First-principles data

HSE06 predicts that rhombohedral Hg1 Mg3 S5 Zn1 in R3m has a cell volume per atom of 22.7 Å³/atom.
r2SCAN+D3(BJ) gives trigonal Mo2 S5 Ta1 Te1 in P3m1 a lowest optical-branch frequency at the BZ center (negative for an imaginary mode) of 21.88 cm⁻¹.
PBEsol predicts that manganese aluminium boride MAB phase in Cmmm (-1% uniaxial deformation along [001]) has an electronic density of states near the Fermi level (within about 0.2 eV) of 0.540 states/eV per atom, a spin polarisation in the vicinity of the Fermi level of 11.08 %, a largest single-site spin moment (m_max) of 0.319 Bohr magnetons, a strain energy of 1.345 meV atom⁻¹ and a uniaxial normal stress (compression negative) of -4.625 GPa. Experimentally, unstrained Mn2AlB2 (Cmmm) has an ordered moment of 0.71 μB (for Mn, 1.6 K, neutron powder diffraction).
LAK gives cubic Cu4 Mg1 Ta1 in F4̄3m a computed E_gap of 0.00 eV.